DFT results

According to hybrid DFT (HSE06), Al6P5As [P-4m2] (+0.8% axial strain in the [001] direction) has a calculated band gap of 2.10 eV.

At the rVV10 level, Hf2TaSe3Te3 [P3m1] shows a lowest optical phonon at the zone centre (negative if imaginary) of 18.01 cm⁻¹.

At the r2SCAN-L level, Ti2Sn3C5 [P3m1] shows a mean electron mass of 0.75 m_e.

At the DFT-PBEsol level, ordered CuS0.25Se0.25Te0.5 [P3m1] (remark: without LO-TO splitting) shows a top optical phonon of 283 cm-1.

At the DFT (r2SCAN) level, chalcopyrite-type ZnSiP2 (-3% axial strain in the [110] direction) shows a lattice constant a of 5.298 Å, a lattice constant c of 10.61 Å, a density of 3.469 g/cm³, a mean distance to the nearest neighbour of 2.264 Å, a shortest distance from P to its first shell of neighbours of 2.240 Å and a longest distance from P to its first shell of neighbours of 2.354 Å. Experimentally, unstrained ZnSiP2 (I-42d) has a = 5.4, c = 10.44 Å and a density of 3.39 g/cm³ (X-ray).

According to SevenNet-l3i5 (machine-learned potential), AuZrPO5 [C2/c] (remark: without LO-TO splitting) has a top optical phonon of 1012 cm-1.

At the MS-B86bl level, SrPb5Te6 [C2/m] shows a calculated band gap of 1.13 eV.

According to DFT (r2SCAN), HfPtNiZn [F-43m] (+2% biaxial strain in (111), no Poisson relaxation) has a lowest optical phonon at the zone centre (negative if imaginary) of 87.86 cm⁻¹.

At the PET-MAD-S 1.6 (machine-learned potential) level, LiScRhAs [F-43m] shows a shear modulus (Hill average) of 35.69 GPa, a Young's modulus (Hill average) of 97.69 GPa, an elastic constant C11 of 139.4 GPa, an elastic constant C12 of 116.2 GPa, an elastic constant C44 of 72.29 GPa and a Poisson's ratio (Hill average) of 0.369.

According to r2SCAN+rVV10, SnZnSe2 [Pmmn] has a volume of 26.1 Å³/atom.

According to DFT-PBEsol, Y2ZnGeO6 [R-3] has a bulk modulus of 142 GPa.

At the DFT-PBEsol level, ordered MgZn0.5Cd0.5PtO4 [Imm2] (+1% [010] uniaxial strain, lateral dimensions fixed) (remark: doubtful) shows a mean electronic relative permittivity of 5.412 and a long-wavelength refractive index (mean over directions) of 2.326.

According to DFT-PBEsol, ordered SrMg0.5Zn0.5 [P4mm] has a bulk modulus of 22 GPa.

At the hybrid DFT (HSE06) level, AgInSeTe [I212121] shows a calculated smallest direct gap of 0.935 eV.

At the PET-MAD-S 1.6 (machine-learned potential) level, ordered In0.5Ga0.5P0.75Sb0.25 [Amm2] shows an elastic Debye temperature of 295.6 K.

According to hybrid DFT (HSE06), SrMgAu2 [P4/mmm] has a lowest optical phonon at the zone centre (negative if imaginary) of 53.21 cm⁻¹.

According to DFT (r2SCAN), rock-salt ScS [Fm-3m] (-0.75% uniaxial strain along [001]) has a density of 3.643 g/cm³, a mean distance to the nearest neighbour of 2.585 Å, a shortest distance from Sc to its first shell of neighbours of 2.585 Å, a longest distance from Sc to its first shell of neighbours of 2.606 Å and a mean transverse strain of 0.072 %. As measured, unstrained ScS (NaCl type, Fm-3m) has a density of 3.66 g/cm³ (298 K).

At the hybrid DFT (HSE06) level, SnPb2ZnSeTe3 [Pm] shows a volume of 32.3 Å³/atom.

At the DFT (r2SCAN) level, InAlBP3 [Cm] (-1.2% axial strain in the [010] direction) shows an energy relative to the unstrained cell of 1.272 meV/atom and a uniaxial stress, positive in tension of -1.792 GPa.

At the PET-MAD-S 1.6 (machine-learned potential) level, CaCu2SiSe2Te2 [C2] shows an energy of formation of -0.62 eV/atom.

According to DFT (r2SCAN), TiNb2Mn [Immm] has a density of 7.621 g/cm³, a mean distance to the nearest neighbour of 2.651 Å, a lattice constant a of 3.148 Å, a lattice constant b of 4.411 Å, a lattice constant c of 9.059 Å and a mean distance from the Ti site to its 14 nearest neighbours of 2.921 Å.

According to DFT (LDA), MgSc2HfO6 [R-3] (remark: without LO-TO splitting) has a top optical phonon of 676 cm-1.

According to LMBJ, SnW2Se6 [C2/m] has a calculated band gap of 0.00 eV.

At the DFT-PBEsol level, M'-LuTaO4 [P2/c] (remark: without LO-TO splitting) shows a top optical phonon of 805 cm-1.

At the DFT-PBEsol level, Y3GaO6 [Cmc21] (at 4 GPa) (remark: without LO-TO splitting) shows a top optical phonon of 672 cm-1.

At the DFT (r2SCAN) level, CdHg5S4Te2 [P3m1] shows a lowest optical phonon at the zone centre (negative if imaginary) of 12.96 cm⁻¹.

At the BEEF-vdW level, Mg2AgAlSe4 [I-42m] shows a lowest optical phonon at the zone centre (negative if imaginary) of 43.87 cm⁻¹.

According to DFT (r2SCAN), monoclinic Cu2GeS3 [Cc] (+1% biaxial strain in the (010) plane) has an energy relative to the unstrained cell of 1.731 meV/atom and a mean in-plane stress, positive in tension of 1.502 GPa.

According to PET-OMat-S (machine-learned potential), Ba2Cu3AgO4 [C2/m] (at 4.5 GPa) has a lowest optical phonon at the zone centre (negative if imaginary) of 28.26 cm⁻¹.

According to DFT-PBEsol, NbWRu6Si4 [I4/mmm] (at 6 GPa) has a change in volume of -1.990 %.

According to r2SCAN+D3(BJ), 1T-SiTe2 [P-3m1] has a volume of 27.8 Å³/atom.

According to MS1, Mo2TiSi3 [Amm2] has a density of states within about 0.2 eV of the Fermi level of 0.140 states/eV per atom.